[MACE-MPA-0 (machine-learned potential)] TaWCo3Cu (R3m): V/N = 12.6 A^3/atom
[PET-OMat-S (machine-learned potential)] Lu3CoO (R-3c): V/N = 18.6 A^3/atom
[GGA-PBEsol] L12 Ti3Au: V/N = 16.3 A^3/atom [experiment: volume = 17.83 Å³/atom (diffraction)]
[r2SCAN+D3(BJ)] CSe2 (Pbcn): V/N = 29.7 A^3/atom
[r²SCAN] Ca2ScPt7P3 (I-4m2): V/N = 17.0 A^3/atom
[CHGNet 0.3.0 (machine-learned potential)] Li2BaCd2Ge2 (R-3m), ε_[1-100] = +1%, uniaxial: V/N = 23.7 A^3/atom
[SevenNet-l3i5 (machine-learned potential)] Ba2SiGeTe6 (P-1), ordered P-1 structure with 100% unlike-atom pairs: V/N = 39.4 A^3/atom
[LDA] MgCd2Zn2O5 (I-4m2): V/N = 12.9 A^3/atom
[PET-OMat-S (machine-learned potential)] AuIn2 (Pnma): V/N = 23.6 A^3/atom [experiment: AuIn2 (Fm-3m): volume = 22.91 Å³/atom (diffraction)]
[GFN1-xTB (tight binding)] Pb3CdTe4 (R-3m), (0001) plane strained biaxially by -1.2%: V/N = 29.6 A^3/atom
[r²SCAN] tetragonal YNbO4 (I41/a), at 1.5 GPa: V/N = 12.2 A^3/atom [experiment: YNbO4 (C2/c) at ambient pressure: volume = 12.22 Å³/atom (diffraction)]
[SevenNet-l3i5 (machine-learned potential)] BaCaMg4As4 (Cmme): V/N = 25.4 A^3/atom
[r²SCAN] Ti2PtSiGe (I4/m): V/N = 15.2 A^3/atom
[HSE] α-ZrSi: V/N = 17.5 A^3/atom [experiment: volume = 17.41 Å³/atom (diffraction)]
[r²SCAN] NbCoAl5 (P4/mmm): V/N = 15.1 A^3/atom
[HSE] Ti5Ga3 (Cmmm): V/N = 15.9 A^3/atom [experiment: Ti5Ga3 (P63/mcm): volume = 16.55 Å³/atom (diffraction)]